Computed values

r2SCAN predicts that Ti4Pd5Cu in P4/mmm, tetragonal has a mean atomic volume of 15.2 Å3/atom.
r2SCAN predicts that KSbO3-type Bi3Ir3O11 has a mean atomic volume of 12.2 Å3/atom.
r2SCAN predicts that Hf3GeN2 in P63/mmc, hexagonal has a mean atomic volume of 13.9 Å3/atom.
r²SCAN+rVV10 predicts that In2SnSe in I-42d, tetragonal has a mean atomic volume of 32.6 Å3/atom.
r²SCAN+rVV10 gives C15H18N2O2 in P1, triclinic a mean atomic volume of 8.7 Å3/atom.
r2SCAN predicts that Rb2KCmF6 in P21/c, monoclinic has a mean atomic volume of 20.7 Å3/atom.
r2SCAN predicts that CaYbZn4 in Imm2 has a mean atomic volume of 20.1 Å3/atom.
r2SCAN predicts that BaSrPd4Ge2 in P-6m2, hexagonal has a mean atomic volume of 22.6 Å3/atom.
r2SCAN predicts that Mg3Ag4Ga4 in C2/m, monoclinic has a mean atomic volume of 17.8 Å3/atom.
r2SCAN gives HfZr6Bi2 in P-62m, hexagonal a mean atomic volume of 23.8 Å3/atom.
r2SCAN predicts that Ba2AgSi3 in Fmmm has a mean atomic volume of 26.7 Å3/atom. Experiment gives Ba2AgSi3 (Fddd) a volume of 26.30 Å³/atom (diffraction).
r2SCAN gives Ba4Au3Sn in Pmm2, orthorhombic a mean atomic volume of 35.3 Å3/atom.
r2SCAN gives CaPd4AlSn2 in R-3m, rhombohedral a mean atomic volume of 18.7 Å3/atom.
r2SCAN gives DyCoC2 in Amm2, orthorhombic a mean atomic volume of 11.8 Å3/atom.
r²SCAN+rVV10 gives C8H7KO2Se in P21/c, monoclinic a mean atomic volume of 11.4 Å3/atom.
r2SCAN predicts that SrPd9As2 in I41/amd, tetragonal has a mean atomic volume of 16.9 Å3/atom.